How well do first-principles methods describe K3Mo2Cl9 (P63/m)?

Volume. Experiment gives 25.91 Å³/atom (diffraction). Calculations give 26.49 Å³/atom with r2SCAN+U+rVV10 and 25.41 Å³/atom with r2SCAN+rVV10.